Simulation summary

Within DFT-PBEsol, cubic ordered K0.75Na1.25S (P-43m) is found to have a ρ of 1.855 g/cc, an average nearest-neighbor distance of 2.932 Å, an a-axis lattice constant of 6.859 Å, an average distance d_avg from Na to the 4 nearest atoms of 2.948 Å and an average distance d_avg from K to the 4 nearest atoms of 3.011 Å. L12 Pd3Au (Pm-3m) was studied in DFT-PBEsol, where its ρ equals 14.17 g/cc, its average nearest-neighbor distance equals 2.776 Å, its a-axis lattice constant equals 3.926 Å, its average distance d_avg from Pd to the 12 nearest atoms equals 2.776 Å and its average distance d_avg from Au to the 12 nearest atoms equals 2.776 Å. cubic ordered Zr0.75Ti0.25N (Pm-3m) was studied in DFT-PBEsol, where its ρ equals 6.952 g/cc, its average nearest-neighbor distance equals 2.242 Å, its a-axis lattice constant equals 4.485 Å and its mean distance d_avg of the 6 nearest atoms from the Zr site equals 2.242 Å. As measured, RuAl (B2, Pm-3m) has a density of 7.95 g/cm³. trigonal ruthenium monoaluminide (P3m1) was studied in DFT-PBEsol, where its ρ equals 7.518 g/cc, its average nearest-neighbor distance equals 2.570 Å, its a-axis lattice constant equals 2.783 Å, its c equals 8.437 Å and its mean distance d_avg of the 12 nearest atoms from the Ru site equals 2.688 Å. trigonal GaScYN3 (P3m1) was studied in DFT-PBEsol, where its ρ equals 5.869 g/cc, its average nearest-neighbor distance equals 2.237 Å, its a-axis lattice constant equals 3.231 Å, its c equals 7.686 Å and its mean distance d_avg of the 6 nearest atoms from the Ga site equals 2.199 Å. As measured, unstrained CoSi2 (cubic, Fm-3m) has a density of 4.9 g/cm³ (298 K). Within DFT-PBEsol, CaF2-type cobalt disilicide (+1% [110] uniaxial strain) is found to have a ρ of 5.080 g/cc, an average nearest-neighbor distance of 2.300 Å, a minimum distance from Si to its nearest neighbors of 2.300 Å, a maximum distance from Si to its first-shell neighbors of 2.307 Å and an average Poisson strain of -0.295 %. Within DFT-PBEsol, hexagonal ZnBeS2 (P63mc) is found to have a ρ of 3.445 g/cc, an average nearest-neighbor distance of 2.157 Å, an a-axis lattice constant of 3.599 Å, a c of 11.90 Å and a mean distance d_avg of the 4 nearest atoms from the Be site of 2.154 Å. In the lab, NbC (NaCl type, Fm-3m) shows a density of 7.76 g/cm³. hexagonal columbium carbide (P-6m2) was studied in DFT-PBEsol, where its ρ equals 7.675 g/cc, its average nearest-neighbor distance equals 2.258 Å, its a-axis lattice constant equals 3.029 Å, its c equals 2.856 Å and its mean distance d_avg of the 6 nearest atoms from the Nb site equals 2.258 Å. Within DFT-PBEsol, hexagonal MoSb (P-6m2) is found to have a ρ of 9.380 g/cc, an average nearest-neighbor distance of 2.711 Å, an a-axis lattice constant of 3.526 Å, a c of 3.580 Å and a mean distance d_avg of the 6 nearest atoms from the Sb site of 2.711 Å. Experimentally, TaGa3 (I4/mmm) has a = 3.796, c = 8.704 Å (D022). TaGa3 (I4/mmm) was studied in DFT-PBEsol, where its ρ equals 10.52 g/cc, its average nearest-neighbor distance equals 2.670 Å, its a-axis lattice constant equals 3.776 Å, its c equals 8.633 Å and its mean distance d_avg of the 12 nearest atoms from the Ga site equals 2.802 Å. Measurements on GaTe (monoclinic, C2/m) find a density of 5.44 g/cm³. rock-salt gallium monotelluride was studied in DFT-PBEsol, where its ρ equals 6.713 g/cc, its average nearest-neighbor distance equals 2.901 Å, its a-axis lattice constant equals 5.801 Å and its mean distance d_avg of the 6 nearest atoms from the Ga site equals 2.901 Å. InSn3 (I4/mmm) was studied in DFT-r2SCAN, where its ρ equals 7.226 g/cc, its average nearest-neighbor distance equals 3.310 Å, its a-axis lattice constant equals 4.983 Å, its c equals 8.716 Å, its average distance d_avg from In to the 12 nearest atoms equals 3.381 Å and its average distance d_avg from Sn to the 12 nearest atoms equals 3.381 Å. Experiment gives YTlS2 (R-3m) a = 4.04, c = 22.47 Å (alpha-NaFeO2 type). Within DFT-PBEsol, rhombohedral YTlS2 (R-3m) is found to have a ρ of 5.936 g/cc, an average nearest-neighbor distance of 2.837 Å, an a-axis lattice constant of 3.959 Å, a c of 22.10 Å and a mean distance d_avg of the 6 nearest atoms from the Tl site of 3.170 Å. In experiments on Rb3Sb (P63/mmc), a = 6.29, c = 11.17 Å (Na3As type). In experiments on Rb3Sb (cubic), the density is 3.64 g/cm³ (X-ray density). hexagonal Rb3Sb (P63/mmc) was studied in DFT-PBEsol, where its ρ equals 3.295 g/cc, its average nearest-neighbor distance equals 3.663 Å, its a-axis lattice constant equals 6.288 Å, its c equals 11.13 Å and its average first-shell bond length around the Rb site equals 3.989 Å. Experimentally, TiB2 (P6/mmm) has a density of 4520 kg/m³ (hexagonal) and a = 3.02, c = 3.21 Å (C32). Within DFT-PBEsol, AlB2-type titanium diboride is found to have a ρ of 4.589 g/cc, an average nearest-neighbor distance of 1.949 Å, an a-axis lattice constant of 3.019 Å, a c of 3.186 Å and a mean distance d_avg of the 12 nearest atoms from the Ti site of 2.361 Å. Within DFT-PBEsol, NaLi5Sb2 (P3m1) is found to have a ρ of 2.992 g/cc, an average nearest-neighbor distance of 2.758 Å, an a-axis lattice constant of 4.718 Å, a c of 8.673 Å, an average distance d_avg from Na to the 9 nearest atoms of 3.112 Å and an average distance d_avg from Li to the 9 nearest atoms of 2.980 Å. Experiment gives Pd2CaSi2 (I4/mmm) a = 4.22, c = 9.77 Å. tetragonal Pd2CaSi2 (I4/mmm) was studied in DFT-PBEsol, where its ρ equals 6.020 g/cc, its average nearest-neighbor distance equals 2.563 Å, its a-axis lattice constant equals 4.166 Å, its c equals 9.824 Å and its mean distance d_avg of the 4 nearest atoms from the Pd site equals 2.437 Å. cubic NiTiSi (F-43m) (+2.4% [001] uniaxial strain) was studied in DFT-PBEsol, where its ρ equals 5.275 g/cc, its average nearest-neighbor distance equals 2.397 Å, its minimum distance from Ni to its nearest neighbors equals 2.397 Å, its maximum distance from Ni to its first-shell neighbors equals 2.397 Å and its average Poisson strain equals -0.651 %. ScYN2 (R3m) was studied in DFT-PBEsol, where its ρ equals 4.205 g/cc, its average nearest-neighbor distance equals 2.128 Å, its a-axis lattice constant equals 3.561 Å, its c equals 17.46 Å and its mean distance d_avg of the 4 nearest atoms from the Y site equals 2.230 Å. As measured, CuMgAs (P4/nmm) has a = 3.961, c = 6.238 Å (diffraction). CuMgAs (P4/nmm) was studied in DFT-PBEsol, where its ρ equals 5.386 g/cc, its average nearest-neighbor distance equals 2.513 Å, its a-axis lattice constant equals 4.021 Å, its c equals 6.208 Å and its mean distance d_avg of the 13 nearest atoms from the Cu site equals 3.047 Å. Within DFT-PBEsol, CaTa2O6 (P-31m) is found to have a ρ of 6.946 g/cc, an average nearest-neighbor distance of 2.034 Å, an a-axis lattice constant of 5.269 Å, a c of 4.952 Å and a mean distance d_avg of the 6 nearest atoms from the Ta site of 1.990 Å. In the lab, YAl3 (phase not stated) shows a density of 3.613 g/cm³ (X-ray density). Within DFT-PBEsol, L12 yttrium trialuminide (Pm-3m) is found to have a ρ of 3.749 g/cc, an average nearest-neighbor distance of 2.985 Å, an a-axis lattice constant of 4.222 Å and a mean distance d_avg of the 12 nearest atoms from the Al site of 2.985 Å. Experimentally, CdS (F-43m) has a density of 4.82 g/cm³ (cubic) and a = 5.835 Å (zincblende). zinc-blende CdS (F-43m) was studied in DFT-PBEsol, where its ρ equals 4.874 g/cc, its average nearest-neighbor distance equals 2.519 Å, its a-axis lattice constant equals 5.817 Å and its minimum distance from Cd to any other atom equals 2.519 Å. As measured, CuYO2 (R-3m) has a = 3.533, c = 17.136 Å (delafossite). Within DFT-PBEsol, delafossite CuYO2 (R-3m) is found to have a ρ of 5.093 g/cc, an average nearest-neighbor distance of 1.919 Å, an a-axis lattice constant of 3.510 Å, a c of 16.91 Å and a mean distance d_avg of the 6 nearest atoms from the Y site of 2.266 Å.